Sc2SnN (P63/mmc), (11-20) surface, 8.2 Å film by r2SCAN+SOC => workfunction 3.2 eV
molybdenum ruthenium silicide (MoRu$_{3}$Si$_{2}$) (P4/mmm) by HSE06 => DOS near E$_{F}$ (about ±0.4 eV) 0.296 states/eV per atom
Ta-Co compound TaCo$_{5}$ (Cmmm), (100) surface plane, 5.3 Å slab by r2SCAN => magnetization M 1.2 μB per atom
Ca-Mg compound Ca$_{3}$Mg$_{4}$ (P6$_{3}$/m) by r2SCAN-L (remark: doubtful: it includes the strain energy of another functional's geometry) => formation energy from the elements 0.0 eV atom⁻¹
scandium zirconium oxide (ScZr$_{3}$O) (Pm$\bar{3}$m) by SCAN => DOS near E$_{F}$ (about ±0.4 eV) 0.924 states/eV per atom
Rb$_{2}$MgHF$_{3}$, (100)-oriented film, ~10 Å slab cut parallel to {100} of the tetragonal parent structure, with Tl occupying the outermost Rb sites by HSE06 => E$_{vac}$ − E$_{CBM}$ 2.4 eV
ordered MgPt$_{2}$Al$_{0.5}$Ga$_{1.5}$ (Fmm2) by PBEsol => formation energy from the elements -0.7 eV atom⁻¹
Ga3AlN2As2 (Cm), (010) surface, 5.3 Å film by HSE06 => calculated lowest direct band-gap energy E$_{dir}$ 1.693 eV
Mn-Co-Ga compound MnCo$_{2}$Ga$_{8}$ (Cmmm), (110) surface plane, 19.2 Å slab by HSE06 => magnetization M 0.4 μB per atom
V3PtN (C2/m) by vdW-DF-C09 => DOS near E$_{F}$ (about ±0.2 eV) 0.847 states/eV per atom
Ca-Ni-Sn compound Ca$_{2}$NiSn$_{2}$ (C2/m) by r2SCAN => DOS near E$_{F}$ (about ±0.4 eV) 0.505 states/eV per atom
tantalum niobium vanadium carbide (Ta$_{4}$NbV$_{3}$C$_{4}$) (P3m1), neutral C self-interstitial, supercell size: 48 atoms, reference: pure elements by LDA (remark: doubtful: it includes the strain energy of another functional's geometry) => E$_{f}$ -1.1 eV
Sr-Sc-Pd-Al compound SrScPd$_{2}$Al (I$\bar{4}$m2), neutral vacancy on the Pd sublattice, supercell size: 25 atoms, reference: pure elements by HSE06 (remark: doubtful: it includes the strain energy of another functional's geometry) => E$_{f}$ 2.5 eV
Pb$_{3}$Sn$_{2}$S$_{4}$Se (Imm2), neutral vacancy on the Sn sublattice (site 2 of 2), 30-atom simulation cell by LAK => calculated occupied-unoccupied gap 0.284 eV
Fe-Rh-Au compound Fe$_{2}$RhAu (P4/mmm), Cu on the Au site, 1 out of 8 by PBEsol => DOS near E$_{F}$ (about ±0.4 eV) 0.837 states/eV per atom, spin polarisation in the vicinity of the Fermi level -29.36 %, net μ$_{spin}$ per cell 52.33 μ_B, largest atomic spin magnetic moment 2.904 μ_B
TiWRu3Co3 (P4mm), neutral Ti-on-Co antisite (next to 6 Co, 2 Ru, 2 Ti and 2 W), 32-atom cell by optPBE-vdW => DOS near E$_{F}$ (about ±0.4 eV) 1.083 states/eV per atom
Mn-Au-Ag compound MnAu$_{2}$Ag$_{6}$ (C2/m), (100) surface plane, 11.7 Å slab by HLE17 => magnetization M 0.5 μB per atom
Y-Ni-In compound YNi$_{4}$In (F$\bar{4}$3m), neutral vacancy on the Ni sublattice, 24-atom simulation cell by r2SCAN => avg. 1NN radial relaxation around the defect (+ outward, − inward) 0.023 Å, maximum displacement of a host atom from its unrelaxed position 0.052 Å
hafnium tantalum tungsten silicide (HfTa$_{2}$WSi$_{2}$) (Fmm2), Al on the Si site, 1 out of 12 by r2SCAN => energy of substitution 1.0 eV
Sc4CuTe (P21/m) by LDA => DOS near E$_{F}$ (about ±0.4 eV) 1.194 states/eV per atom
Sc-Ir-Rh compound Sc$_{4}$Ir$_{2}$Rh (R$\bar{3}$m), (0001) surface plane, 14.6 Å slab by HSE12s => workfunction 2.9 eV
titanium trisulphide (TiS$_{3}$) (P2$_{1}$/m), Cu on the Ti site, 1 out of 8 by HSE06 (remark: doubtful: the moment doesn't fit the electron count, so bands are partly filled on this k-mesh) => calculated widest DOS gap near the Fermi level E$_{F}$ 0.370 eV, calculated occupied-unoccupied gap 0.000 eV, net μ$_{spin}$ per cell 0.750 μ_B, largest atomic spin magnetic moment 0.141 μ_B [expt.: undoped TiS3 (P21/m): band gap 1.0 eV]
Fe-Cu compound FeCu$_{8}$ (I4/mmm), (100) surface plane, 7.6 Å slab by EV93 (remark: not the ground state) => DOS near E$_{F}$ (about ±0.2 eV) 0.701 states/eV per atom, largest atomic spin magnetic moment 2.876 μ_B
Ga5Al3P8 (Pm), Sn substituting for P (site 1 of 8), 1 in 16 by r2SCAN+rVV10 (remark: doubtful: the moment doesn't fit the electron count, so bands are partly filled on this k-mesh) => calculated widest DOS gap near the Fermi level E$_{F}$ 0.479 eV, calculated occupied-unoccupied gap 0.000 eV